DFT results

Crystal	Space group	Case	Functional	Remark	Result	expt.
Hf1 Zr2	No. 191	-	PBEsol	-	lowest optical phonon at the zone centre (negative if imaginary) 89.82 cm⁻¹; resistivity from phonons at 300 K (in the basal plane) 31.46 μΩ cm; resistivity from phonons at 300 K (along c) 26.17 μΩ cm; electron-phonon coupling constant λ 0.424; electrons' mean free path at 300 K 5.075 nm	-
ordered In$_{0.5}$Ga$_{0.25}$Al$_{0.25}$Sb$_{0.75}$As$_{0.25}$	No. 1	+1% biaxial strain in the (001) plane	PBEsol0	-	theoretical smallest direct gap 1.452 eV; energy relative to the unstrained cell 1.547 meV/atom; mean in-plane stress, positive in tension 0.841 GPa	-
As1 Co2 O8 P1	No. 2	-	LDA	doubtful	hole mass (harmonic mean over directions) 3.991 m_e	-
Cs2LiIrCl6	P-3m1	-	HISS	-	theoretical smallest direct gap 4.488 eV	-
Cs1 K1 Li2 Se4 Zr1	No. 3	-3% uniaxial strain along [100], other dimensions held	PBEsol	without LO-TO splitting	highest zone-center phonon frequency 440 cm⁻¹	-
As3 P1	No. 2	-	r2SCAN+D3(BJ)	-	volume 22.5 Å³ per atom	-
TaV2N	C2/m	-	r²SCAN	-	formation energy -0.84 eV per atom	-
CN6O	Pnma	at 2 GPa	MACE-MPA-0+D3(BJ) (machine-learned potential)	-	volume 12.7 Å³ per atom	CN6O (Pnma) at ambient pressure: volume = 13.58 Å³/atom (150 K, diffraction)
K1 Lu1 Po2	No. 194	-	r2SCANh	-	theoretical band gap 2.01 eV	-
tetragonal strontium hafnate	-	-	LC-ωPBE	-	theoretical band gap 11.24 eV	SrHfO3 (cubic perovskite, Pm-3m): band gap = 6.1 eV
Heusler TiCo$_{2}$Al	-	-	SevenNet-l3i5 (machine-learned potential)	-	lowest optical phonon at the zone centre (negative if imaginary) 153.4 cm⁻¹	-
B2 TiIr	-	-	LDA	doubtful: it includes the strain energy of another functional's geometry	formation energy -0.78 eV per atom	-
WCo	P4/mmm	-	LDA	-	resistivity times mean free path, ρλ (in the basal plane) 7.054 10⁻¹⁶ Ω m²; resistivity times mean free path, ρλ (along c) 8.533 10⁻¹⁶ Ω m²	-
RbCsAuBi	Ama2	-	DD-r2SCANH	-	theoretical band gap 1.70 eV	-
Cl6 Cs1 Rb2 Tl1	No. 146	-	PBEsol	-	volume 36.5 Å³ per atom	-
PbCd3Se3Te	Pmm2	-	rev-vdW-DF2	-	theoretical smallest direct gap 1.526 eV	-